Simulation summary

We ran M06-SX on HgGa<sub>6</sub>Al (P4/mmm, no. 123) (under an applied pressure of 10 GPa) and found that its calculated bandgap energy is 0.00 eV. We ran TPSS on Sb<sub>4</sub>SSe<sub>5</sub> (C2/m, no. 12) (-2.4% isotropic strain within the (001) plane) and found that its calculated bandgap energy is 0.00 eV. When C<sub>7</sub>H<sub>7</sub>IN<sub>2</sub>Te (P-1, no. 2) (under an applied pressure of 2 GPa) is calculated with DFT-LDA, the calculated bandgap energy is 2.30 eV. When AsOF (P2<sub>1</sub>, no. 4) (+0.5% isotropic strain within the (010) plane) is calculated with PBEsol+D3(BJ), the calculated bandgap energy is 3.76 eV. When Pd<sub>3</sub>SeS<sub>5</sub> (R3, no. 146) ((0001) plane strained biaxially by +2%, remaining dimensions unchanged) is calculated with HSE06+D3(BJ), the calculated bandgap energy is 0.00 eV. We ran HSE on Cd<sub>2</sub>SnSe<sub>3</sub>S (Cm, no. 8) (+3.6% strain along the [001] axis, no transverse cell relaxation) and found that its calculated bandgap energy is 2.13 eV. When beta-SnSe (+3% isotropic strain within the (001) plane) is calculated with M06-SX, the calculated bandgap energy is 0.68 eV. Measurements on unstrained SnSe (Pnma) find a band gap of 0.88 eV (polycrystal, 95% dense, UV-Vis-NIR reflectance). When CdIn2O4 (P-42m) is calculated with DD-r2SCANH, the calculated bandgap energy is 2.62 eV. When Mo<sub>2</sub>W<sub>3</sub>Ni (Amm2, no. 38) (under an applied pressure of 8 GPa) is calculated with HSE, the calculated bandgap energy is 0.00 eV. We ran r²SCAN on CuInSnTeSe<sub>3</sub> (P1, no. 1) (under uniaxial strain of -1.2% in the [010] direction) and found that its calculated bandgap energy is 0.55 eV. When Hf<sub>3</sub>Ta<sub>3</sub>Si<sub>4</sub> (Amm2, no. 38) (+2% strain along the [100] axis, no transverse cell relaxation) is calculated with r²SCAN, the calculated bandgap energy is 0.00 eV. We ran r2SCAN+rVV10 on Pb<sub>2</sub>CGe (R3m, no. 160) (under uniaxial strain of +1.5% in the [0001] direction) and found that its calculated bandgap energy is 0.00 eV. We ran SCAN on In<sub>3</sub>GaAs<sub>3</sub>P (P4/mmm, no. 123) and found that its calculated bandgap energy is 0.00 eV. We ran M05 on CuAlSSe (C2) and found that its calculated bandgap energy is 3.76 eV. When La<sub>3</sub>YAu<sub>4</sub>Pb<sub>4</sub> (C2/m, no. 12) is calculated with BEEF-vdW, the calculated bandgap energy is 0.00 eV. When ZrRu<sub>5</sub>Si<sub>4</sub> (P4/mmm, no. 123) is calculated with DFT-LDA, the calculated bandgap energy is 0.00 eV.